Q: What does PW91 give for Au (Fm-3m) (+1% biaxial strain in the (001) plane)?
A: The mean atomic volume is 18.1 Å³/atom.
In experiments on unstrained Au (Fm-3m), the volume is 16.88 Å³/atom (293 K, diffraction).

Q: What does DFT (PBE) give for Ti2NbCN2 (I4mm)?
A: The mean atomic volume is 10.2 Å³/atom.

Q: What does DFT (PBE) give for L12 Zr3Al (under 6 GPa pressure)?
A: The mean atomic volume is 19.9 Å³/atom.
As measured, Zr3Al (Pm-3m) at ambient pressure has a volume of 21.18 Å³/atom (diffraction).

Task: estimate the PBE+D3(BJ) result for brucite-type H2CdO2.
Answer: mean atomic volume 9.9 Å³/atom
Measurements on H2CdO2 (Cm) find a volume of 9.85 Å³/atom (diffraction).

Q: What does PET-OMat-S (machine-learned potential) give for NaNCO (R3m)?
A: The mean atomic volume is 14.8 Å³/atom.
Experimentally, it has a volume of 13.93 Å³/atom (diffraction).

Task: estimate the DFT (PBEsol) result for ordered Zr0.5Ti0.5C (P4/mmm) (SL with (m, n) = (1, 1)).
Answer: mean atomic volume 11.4 Å³/atom

Task: estimate the DFT (PBEsol) result for ZB indium phosphide.
Answer: mean atomic volume 25.4 Å³/atom
As measured, it has a volume of 25.27 Å³/atom (diffraction).

Task: estimate the SCC-DFTB (tight binding) result for diamond (carbon) (under 12 GPa pressure).
Answer: mean atomic volume 5.5 Å³/atom
In the lab, C (Fd-3m) at ambient pressure shows a volume of 5.67 Å³/atom (diffraction).

Task: estimate the PET-OMat-S (machine-learned potential) result for purple gold (AuAl2) ((110) plane strained biaxially by -0.8%).
Answer: mean atomic volume 18.4 Å³/atom
In the lab, unstrained AuAl2 (Fm-3m) shows a volume of 18.00 Å³/atom (diffraction).

Task: estimate the AM05 result for ScBr3 (scandium bromide) (Pm-3m).
Answer: mean atomic volume 36.3 Å³/atom

Task: estimate the DFT (LDA) result for ordered Si0.5Ge0.5 (P-6m2) ((0001) plane strained biaxially by +2.4%).
Answer: mean atomic volume 21.4 Å³/atom

Task: estimate the DFT (PBEsol) result for ordered HgSe0.5S0.5 (P-4m2).
Answer: mean atomic volume 27.2 Å³/atom

Q: What does PET-MAD-S 1.6+D3(BJ) (machine-learned potential) give for Al2NP (R3m) (-2.4% biaxial strain in the (0001) plane)?
A: The mean atomic volume is 14.2 Å³/atom.

Q: What does DFT (PBEsol) give for hcp zinc (+1.2% axial strain in the [11-20] direction) (remark: doubtful: the k-mesh, or the interpolation on it, may be too coarse)?
A: The mean atomic volume is 14.1 Å³/atom.
When unstrained Zn (P63/mmc) is measured, the volume is 15.21 Å³/atom (diffraction).

Q: What does DFT (PBEsol) give for Heusler ScNi2In?
A: The mean atomic volume is 14.8 Å³/atom.

Task: estimate the PET-OMat-S (machine-learned potential) result for calcite calcium carbonate (R-3c) (under 20 GPa pressure).
Answer: mean atomic volume 10.4 Å³/atom
Experimentally, CaCO3 (R-3c) at ambient pressure has a volume of 12.25 Å³/atom (297 K, diffraction).

Task: estimate the optB88-vdW result for CsLi3F4 (Pm-3m).
Answer: mean atomic volume 17.4 Å³/atom

Task: estimate the DFT (PBEsol) result for B2 IrAl (Pm-3m) (at 4 GPa).
Answer: mean atomic volume 13.1 Å³/atom

Q: What does DFT (r2SCAN) give for NaTl-type LiZn (Fd-3m)?
A: The mean atomic volume is 14.2 Å³/atom.
As measured, LiZn (Fd-3m) has a volume of 15.14 Å³/atom (diffraction).

Task: estimate the DFT (PBEsol) result for B2PSb (P-4m2).
Answer: mean atomic volume 14.5 Å³/atom

Task: estimate the PET-OMAD-S (machine-learned potential) result for chalcopyrite copper aluminum diselenide.
Answer: mean atomic volume 21.3 Å³/atom
Measurements on it find a volume of 21.54 Å³/atom (diffraction).

Q: What does DFT (PBE) give for zinc blende gallium antimonide (F-43m)?
A: The mean atomic volume is 30.0 Å³/atom.

Q: What does DFT (PBEsol) give for AgSb (P3m1)?
A: The mean atomic volume is 21.8 Å³/atom.

Q: What does DFT (PBEsol) give for ZrTiC (R3m)?
A: The mean atomic volume is 14.7 Å³/atom.

Task: estimate the DFT (PBEsol) result for 4H-silver (P63/mmc).
Answer: mean atomic volume 16.7 Å³/atom
Experiment gives Ag (P63/mmc) a volume of 18.04 Å³/atom (diffraction).

Q: What does PET-OMAD-S (machine-learned potential) give for chalcopyrite NaPN2?
A: The mean atomic volume is 10.8 Å³/atom.
Experiment gives it a volume of 10.78 Å³/atom (diffraction).

Task: estimate the MEAM (force field) result for β-zirconium (Im-3m).
Answer: mean atomic volume 22.9 Å³/atom
When it is measured, the volume is 23.72 Å³/atom (diffraction).

Q: What does DFT (LDA) give for Hf2TiC3 (Immm)?
A: The mean atomic volume is 11.3 Å³/atom.

Q: What does PET-OMAD-S (machine-learned potential) give for ordered Ga0.5Sc0.5N (R3m)?
A: The mean atomic volume is 12.8 Å³/atom.

Q: What does DFT (PBEsol) give for alpha-quartz SiO2 (P3121) (+1.2% uniaxial strain along [0001])?
A: The mean atomic volume is 13.0 Å³/atom.
In the lab, unstrained SiO2 (P3221) shows a volume of 12.55 Å³/atom (diffraction).

Q: What does DFT (PBEsol) give for vacancy-ordered double perovskite cesium hexachlorotitanate?
A: The mean atomic volume is 29.3 Å³/atom.
When it is measured, the volume is 29.64 Å³/atom (diffraction).

Task: estimate the DFT (PBE) result for cubic rubidium sulfide.
Answer: mean atomic volume 40.0 Å³/atom
In experiments on it, the volume is 37.31 Å³/atom (diffraction).